First-principles data

| Compound | Space group | Functional | Remark | Theoretical energy band gap [eV] | expt. |
|---|---|---|---|---|---|
| ScAl3N4 | Amm2 | DD-RSH-CAM | - | 4.92 | - |
| Pd4Na8TeS7 | P1, triclinic | HSE06 | - | 1.80 | - |
| hexagonal magnesium diboride | - | r²SCAN | - | 0.00 | band gap 0 eV (a metal, no gap) |
| U2MgLi6O7N2 | C2/m, monoclinic | r²SCAN | - | 1.47 | - |
| V11Ti2Ga11O48 | P1, triclinic | HSE06 | - | 3.17 | - |
| Zr3TaO3NS4 | P21 | r2SCANh | - | 3.06 | - |
| SnGa2ZnP4 | I-4, tetragonal | evGW0 | - | 1.99 | - |
| Pt2GeP2S | P2_1, monoclinic | HSE06 | - | 1.42 | - |
| ZrPb2Tl2O5 | C2/m, monoclinic | r2SCANh | - | 1.94 | - |
| Cs2TiSnW2O16As2 | Pm, monoclinic | r²SCAN | - | 3.24 | - |
| Dy9H11S8 | R-3m, rhombohedral | HSE06 | 4f levels left out | 2.71 | - |
| AlGaO3 | Pna2_1, orthorhombic | HSE06 | - | 5.45 | AlGaO3 (alloy, R-3c): band gap 6.45 eV (film, XPS energy-loss onset) |